{"formula": "cubic boron phosphide", "xc": "vdW-DF-cx", "a-axis length [Å]": 4.539, "observed": "a = 4.538 Å"}
{"formula": "α-tantalum hemicarbide", "sg": "No. 164", "xc": "vdW-DF3-opt2", "a-axis length [Å]": 3.107, "c-axis lattice parameter [Å]": 4.937, "observed": "a = 3.105, c = 4.944 Å (hcp)"}
{"formula": "trigonal Mn4Nb2O9", "sg": "No. 165", "xc": "revPBE", "a-axis length [Å]": 5.343, "c-axis lattice parameter [Å]": 14.567, "observed": "a = 5.335, c = 14.32 Å (diffraction)"}
{"formula": "FeB-type hafnium monosilicide", "xc": "PBEsol", "a-axis length [Å]": 6.831, "lattice constant b [Å]": 3.760, "c-axis lattice parameter [Å]": 5.206, "observed": "a = 6.889, b = 3.772, c = 5.223 Å (diffraction, on the paper's own axes)"}
{"formula": "orthorhombic ClO3PbV", "sg": "No. 62", "xc": "r2SCAN+rVV10", "a-axis length [Å]": 10.026, "lattice constant b [Å]": 5.247, "c-axis lattice parameter [Å]": 7.093, "observed": "a = 10.03, b = 5.273, c = 7.173 Å (295 K, powder X-ray diffraction, on the paper's own axes)"}
{"formula": "tetragonal LaCuOTe (lanthanum copper oxytelluride)", "sg": "No. 129", "xc": "optB88-vdW", "a-axis length [Å]": 4.188, "c-axis lattice parameter [Å]": 9.375, "observed": "a = 4.178 Å (single crystal, 153 K, single-crystal X-ray diffraction)"}
{"formula": "alpha-thorium dicarbide", "xc": "r2SCAN+rVV10", "a-axis length [Å]": 6.711, "lattice constant b [Å]": 4.243, "c-axis lattice parameter [Å]": 6.725, "crystallographic angle β [degrees]": 103.67, "observed": "a = 6.691, b = 4.231, c = 6.744 Å (monoclinic C2/c, powder, on the paper's own axes)"}
{"formula": "cubic AgSbO3 (silver antimonate)", "sg": "No. 227", "xc": "r2SCAN+rVV10", "a-axis length [Å]": 10.251, "observed": "a = 10.32 Å (pyrochlore type, X-ray powder diffraction)"}
{"formula": "orthorhombic Ba2InSe5Y", "sg": "No. 36", "xc": "rVV10", "a-axis length [Å]": 4.321, "lattice constant b [Å]": 19.031, "c-axis lattice parameter [Å]": 13.445, "observed": "a = 4.252, b = 18.74, c = 13.271 Å (153 K, diffraction, on the paper's own axes)"}
{"formula": "Tl4Nb2S11", "sg": "P-1", "xc": "PBE", "a-axis length [Å]": 8.201, "lattice constant b [Å]": 9.205, "c-axis lattice parameter [Å]": 13.484, "unit cell angle ∠(b, c) [degrees]": 72.23, "crystallographic angle β [degrees]": 89.20, "angle between the a and b axes [degrees]": 84.94}
{"formula": "TiN (titanium nitride)", "xc": "rVV10", "a-axis length [Å]": 4.274, "observed": "a = 4.239 Å (fcc metal lattice, 298 K)"}
{"formula": "B20 MnSi", "sg": "P213", "xc": "optB86b-vdW", "a-axis length [Å]": 4.502, "observed": "a = 4.557 Å (cubic)"}
{"formula": "tetragonal GdVO4 (gadolinium vanadate)", "sg": "No. 141", "xc": "HSE06+D3", "a-axis length [Å]": 7.156, "c-axis lattice parameter [Å]": 6.293, "observed": "a = 7.211, c = 6.35 Å (zircon type, X-ray diffraction)"}
{"formula": "cubic In3La", "sg": "No. 221", "xc": "BLYP", "a-axis length [Å]": 4.925, "observed": "a = 4.739 Å"}
{"formula": "pyrite-type nickel disulfide", "sg": "No. 205", "xc": "r2SCAN+D4", "a-axis length [Å]": 5.667, "observed": "a = 5.687 Å"}
{"formula": "rhombohedral SbAs (antimony arsenide)", "sg": "No. 160", "xc": "PBE", "a-axis length [Å]": 4.109, "c-axis lattice parameter [Å]": 10.972, "observed": "a = 4.066, c = 10.889 Å (single crystal, 295 K, single-crystal X-ray diffraction)"}
{"formula": "AlO(OH)", "sg": "Pmn21", "xc": "PBE", "a-axis length [Å]": 2.863, "lattice constant b [Å]": 4.267, "c-axis lattice parameter [Å]": 4.772, "observed": "a = 2.832, b = 4.224, c = 4.713 Å (diffraction, on the paper's own axes)"}
{"formula": "rutile iridium oxide", "xc": "HSE06", "a-axis length [Å]": 4.466, "c-axis lattice parameter [Å]": 3.138, "observed": "a = 4.49, c = 3.14 Å (rutile)"}
{"formula": "erbium aluminum garnet (Er3Al5O12)", "xc": "revPBE", "a-axis length [Å]": 12.123, "observed": "a = 11.98 Å (garnet)"}
{"formula": "C15 LuFe2", "sg": "Fd-3m", "xc": "vdW-DF3-opt2", "a-axis length [Å]": 7.052, "observed": "a = 7.217 Å (MgCu2 type)"}
{"formula": "alpha-PdSn2", "xc": "r2SCAN", "a-axis length [Å]": 6.548, "c-axis lattice parameter [Å]": 24.597, "observed": "a = 6.49, c = 24.39 Å (low-temperature, tI48)"}
{"formula": "tetragonal Ru2Si2U", "sg": "No. 139", "xc": "r2SCAN0", "a-axis length [Å]": 4.159, "c-axis lattice parameter [Å]": 9.528, "observed": "a = 4.127 Å"}
{"formula": "rock-salt strontium sulfide", "xc": "r2SCANh", "a-axis length [Å]": 6.037, "observed": "a = 6.023 Å (rock-salt)"}
{"formula": "alpha-ferric oxide", "sg": "No. 167", "xc": "BEEF-vdW", "a-axis length [Å]": 5.056, "c-axis lattice parameter [Å]": 13.951, "observed": "a = 5.034, c = 13.749 Å (hematite (alpha))"}